FeSi-type CoSi; GFN1-xTB (tight binding); average volume per atom 11.5 A^3/atom
CaTiO<sub>2</sub>Cl<sub>2</sub> (space group #25); vdW-DF-cx; average volume per atom 18.5 A^3/atom
TaTiW<sub>2</sub> (space group #47); optB88-vdW; average volume per atom 16.5 A^3/atom
TaMnRuAl (space group #216), -0.5% biaxial strain in the (001) plane; PET-OMat-S (machine-learned potential); average volume per atom 14.1 A^3/atom
HfWO<sub>5</sub> (space group #31); DFT-r2SCAN; average volume per atom 14.2 A^3/atom
Ba2BiTaO6 (space group R-3); SevenNet-0+D3(BJ) (machine-learned potential); average volume per atom 16.0 A^3/atom
AuBe5-type ZrNi5 (space group F-43m), -1.6% biaxial strain in the (111) plane; EAM (force field); average volume per atom 11.9 A^3/atom
B20 MnSi (space group P213), -0.8% uniaxial strain along [111]; DFT (LDA); average volume per atom 10.9 A^3/atom [experimental value: unstrained MnSi (P213): volume 11.84 Å³/atom (diffraction)]
MoTeO<sub>4</sub> (space group #65); PET-OMat-S (machine-learned potential); average volume per atom 13.3 A^3/atom
alpha-PbO2-type TiO<sub>2</sub>, +0.8% uniaxial strain along [001]; MACE-MPA-0 (machine-learned potential); average volume per atom 10.6 A^3/atom [experimental value: unstrained TiO2 (P42/mnm): volume 10.39 Å³/atom (diffraction)]
Ag<sub>3</sub>Zn (space group #221); DFT-PBEsol; average volume per atom 16.0 A^3/atom
SrLaCu<sub>10</sub> (space group #191); SevenNet-0 (machine-learned potential); average volume per atom 15.9 A^3/atom
Ga<sub>3</sub>InN<sub>4</sub> (space group #156); PBE+D3(BJ); average volume per atom 12.5 A^3/atom
Hg4Sn2S5Te (space group P3m1), at 2 GPa; DFT-PBE; average volume per atom 22.9 A^3/atom
NaCuMgTe2 (space group P-4m2); SCAN; average volume per atom 27.4 A^3/atom
paraelectric LiNbO<sub>3</sub>, -1.5% biaxial strain in the (0001) plane; SevenNet-0 (machine-learned potential); average volume per atom 11.0 A^3/atom [experimental value: unstrained LiNbO3 (R-3c): volume 10.29 Å³/atom (diffraction)]
Ga<sub>8</sub>Te<sub>4</sub>Se<sub>3</sub>S (space group #156); PBE+D3(BJ); average volume per atom 26.7 A^3/atom
KScHf2O6 (space group Amm2); DFT-PBEsol; average volume per atom 13.5 A^3/atom
MgZnO<sub>2</sub> (space group #166); DFT-PBEsol; average volume per atom 9.5 A^3/atom
MoPt<sub>5</sub> (space group #8), +1% biaxial strain in the (001) plane; DFT (LDA); average volume per atom 14.8 A^3/atom
Li<sub>6</sub>CoCl<sub>8</sub> Suzuki phase; SevenNet-0 (machine-learned potential); average volume per atom 18.2 A^3/atom [experimental value: volume 17.99 Å³/atom (diffraction)]
Ni<sub>4</sub>FeRu<sub>3</sub> (space group #166), at 2.5 GPa; CHGNet 0.3.0 (machine-learned potential); average volume per atom 12.0 A^3/atom
HfTi<sub>3</sub>O<sub>8</sub> (space group #8); PET-OMAD-S (machine-learned potential) (remark: doubtful); average volume per atom 12.4 A^3/atom
Au<sub>2</sub>In<sub>6</sub>Sn (space group #164), +2.4% biaxial strain in the (0001) plane; DFT-PBEsol; average volume per atom 26.1 A^3/atom